First-principles data

[HISS] W2ZnCaO8 [I-4, No. 82]: V/N = 11.8 A^3/atom
[PBEsol] AlCuMg [Imma, No. 74]: V/N = 15.5 A^3/atom
[LDA] Y4Si3GeO14 [Pm, No. 6] (remark: doubtful: it includes the strain energy of another functional's geometry): mixing energy relative to Y2Si2O7 and Y2Ge2O7 in the P21/m structure = 3.567 meV per atom
[PET-OMat-S (machine-learned potential)] Zr2Ge [P4/nmm, No. 129]: V/N = 20.3 A^3/atom
[MACE-MPA-0 (machine-learned potential)] CuNb3O8 [C2/c] (remark: without LO-TO splitting): ω_max(Γ) = 794 cm^-1
[PET-OMat-S (machine-learned potential)] kesterite ZnAg2SiS4, +0.8% uniaxial strain along [110]: V/N = 21.3 A^3/atom
[SevenNet-0 (machine-learned potential)] Zn2HgMgTe3Se [Cm, No. 8]: V/N = 30.8 A^3/atom
[HSE06] CoNiRu4 [P4/mmm]: density of states within about 0.2 eV of the Fermi energy = 0.804 states/eV per atom
[r²SCAN] Cs4ClBr3 [Pm-3m, No. 221]: V/N = 47.6 A^3/atom
[HSE06] Tl5CuY [P4/mmm, No. 123]: density of states within about 0.2 eV of the Fermi energy = 0.410 states/eV per atom, Hill shear modulus = 11.81 GPa, Young's modulus (Voigt–Reuss–Hill average) = 32.74 GPa, elastic modulus C11 = 63.70 GPa, elastic modulus C12 = 32.10 GPa, elastic modulus C13 = 42.42 GPa
[HSEsol+SOC] NbO [Pm-3m, No. 221], +2% biaxial strain in the (110) plane: V/N = 12.4 A^3/atom [experimental value: unstrained NbO (Pm-3m): volume 12.44 Å³/atom (diffraction)]
[r²SCAN] Ni3Ta4 [P6/mmm, No. 191]: V/N = 14.6 A^3/atom
[r²SCAN] TiZrBe4 [Immm, No. 71]: largest Ti–ligand distance in the first coordination shell = 3.067 Å
[PBEsol] AlCoRuHf [F-43m, No. 216]: density of states within about 0.2 eV of the Fermi energy = 0.114 states/eV per atom, Hill shear modulus = 108.9 GPa, Young's modulus (Voigt–Reuss–Hill average) = 277.6 GPa, elastic modulus C11 = 361.6 GPa, elastic modulus C12 = 126.8 GPa, elastic modulus C44 = 103.6 GPa
[rVV10] W3S5Se [P3m1] (remark: without LO-TO splitting): ω_max(Γ) = 414 cm^-1
[HSE06] PbCs2I2At2 [I4/mmm, No. 139], at 1.5 GPa: calculated lowest direct band-gap energy E_dir = 2.088 eV